First-principles data

When ordered Hf0.5Zr0.5Ga in No. 119 is calculated with r2SCAN+rVV10, the cell volume per atom is 18.6 A^3/atom. We ran optB88-vdW on V(Ge)^{×} in SnSi3C2Ge2 in No. 5 (32-atom supercell, referenced to the pure elements) (remark: doubtful: it includes the strain energy of another functional's geometry) and found that its E_form is 1.76 eV. When the (111) surface of Sc6In2N in Fm-3m (20.6 Å film) is calculated with HISS, the work function is 4.02 eV. When the (11-20) surface of La2Au6Al in P-3m1 (9.4 Å film) is calculated with DFT-PBEsol, the mean density of states in a window of roughly ±0.2 eV centred on E_F is 0.432 states/eV per atom. We ran SOGGA on the (11-20) facet of Nb4B2SnAs in No. 187 (6.6 Å thin film) and found that its work function is 4.02 eV. When Vac(V)^{×} in VFeO4 in No. 74 (24-atom supercell, referenced to the pure elements) is calculated with DFT-PBEsol (remark: doubtful), the E_form is 7.89 eV. We ran HSE12 on the (110) facet of chalcopyrite SnZnN2 (6.7 Å thin film) and found that its calculated direct band gap is 1.981 eV. When Th2K3Rb5Se8 in No. 1 is calculated with DFT-r2SCAN, the ΔH_mix relative to K4ThSe4 (C2/m) and Rb4ThSe4 (C2/m) is 2.338 meV/atom. When a slab cut parallel to the (001) plane of InZn2La (about 8 Å thick, orientation given in the ordered crystal's axes, with aluminum in place of the outermost indium) is calculated with DFT-HSE06, the mean density of states in a window of roughly ±0.2 eV centred on E_F is 0.484 states/eV per atom. We ran DFT-r2SCAN on Nb2Pd9Bi in P4/mmm and found that its a-axis lattice constant is 3.976 Å and its lattice parameter c is 12.19 Å. When the (110) facet of CoRuHfSc in No. 99 (8.9 Å thin film) is calculated with DFT-r2SCAN (remark: doubtful), the work function is 4.33 eV. We ran rMS-RPBEl on Ge2Si5C5 in No. 156 and found that its mean density of states in a window of roughly ±0.4 eV centred on E_F is 0.102 states/eV per atom. We ran DFT-PBEsol on the (010) facet of Ti3C2O in No. 12 (9.1 Å thin film) and found that its surface formation energy is 2.69 J/m^2. When the (001) facet of Sr2O5I in No. 5 (5.6 Å thin film) is calculated with DFT-PBEsol, the work function is 3.59 eV. When Pd(Cu) in Cu2Sc2Ba3O5S2 in No. 139 (1 in every 4 substituted) is calculated with HSEsol, the calculated widest DOS gap near the Fermi level E_F is 2.564 eV and the calculated occupied-unoccupied gap is 0.000 eV. When undoped Cu2Sc2Ba3O5S2 (I4/mmm) is measured, the band gap is 3.24 eV (powder, diffuse reflectance). When Ag3Cu2Pt in No. 8 is calculated with EAM (force field) (remark: doubtful: it relaxed to a cell whose proportions differ from the given one's by over 8%), the cell volume per atom is 14.9 A^3/atom. We ran HISS on zinc-blende HgSe in F-43m and found that its calculated widest DOS gap near the Fermi level E_F is 0.215 eV and its calculated occupied-unoccupied gap is 0.215 eV. As measured, it has a band gap of 0.0 eV (zero-gap material). When Ge(Al) (12-fold site) in Al5PtTi in No. 123 (1 in every 20 substituted) is calculated with DFT-PBEsol, the substitution energy E_sub is 0.49 eV. We ran SG4 on the (100) facet of K2HOBr in No. 11 (6.3 Å thin film) and found that its surface formation energy is 0.16 J/m^2. When Al2In3AsSb4 in No. 5 is calculated with DFT-r2SCAN, the cell volume per atom is 31.2 A^3/atom. We ran HSEsol+SOC on the (110) surface of TaNbMo2 in P4/mmm (4.5 Å film) and found that its mean density of states in a window of roughly ±0.2 eV centred on E_F is 0.883 states/eV per atom. When Rh5SiGe2 in No. 26 is calculated with SCAN, the mean density of states in a window of roughly ±0.4 eV centred on E_F is 0.487 states/eV per atom. We ran DFT-PBEsol on ordered CoGa0.75Al0.25 in No. 123 and found that its lowest q = 0 optical phonon frequency ν_opt (minus sign if imaginary) is 104.0 cm-1. When the (100) facet of RbCsSb2S4 in No. 5 (7.9 Å thin film) is calculated with optPBE-vdW (remark: doubtful: it includes the strain energy of another functional's geometry), the surface formation energy is 0.24 J/m^2. When the (100) facet of Cd2Cu9Ca in No. 127 (8.3 Å thin film) is calculated with DFT-PBEsol, the mean density of states in a window of roughly ±0.2 eV centred on E_F is 0.353 states/eV per atom. We ran DFT-HSE06 on Ca(Ti) in cubic TiS2 in No. 227 (1 in every 16 substituted) (remark: doubtful: it includes the strain energy of another functional's geometry) and found that its substitution energy E_sub is 2.34 eV. When the (101) facet of AlCoFe4 in No. 123 (10.7 Å thin film) is calculated with BEEF-vdW (remark: doubtful: it includes the strain energy of another functional's geometry), the surface formation energy is 2.28 J/m^2. When Ga substituting for Cu in Cu2O in Pn-3m (1 in 16) is calculated with M05, the calculated widest DOS gap near the Fermi level E_F is 2.241 eV and the calculated occupied-unoccupied gap is 2.241 eV. Experimentally, undoped Cu2O (cuprite, Pn-3m) has a band gap of 2.17 eV. When the (010) facet of Ir5Mn in No. 65 (22.7 Å thin film) is calculated with DFT (LDA), the net spin moment is 0.29 μB per atom. When Zr3C2N in No. 12 is calculated with MS-B86bl, the mean density of states in a window of roughly ±0.4 eV centred on E_F is 0.181 states/eV per atom. We ran DFT-r2SCAN on the (100) facet of Rh2NpGe2 in No. 139 (6.1 Å thin film) (remark: doubtful: the cell isn't fully relaxed) and found that its net spin moment is 0.87 μB per atom. We ran DFT-r2SCAN on Na substituting for In in CuAu-ordered CuInS2 in P-4m2 (1 in 8) and found that its a-axis lattice constant is 3.941 Å, its lattice parameter c is 5.498 Å, its ⟨d⟩ from the doped site to its 4 NNs is 2.622 Å and its change in cell volume per atom is 0.621 %.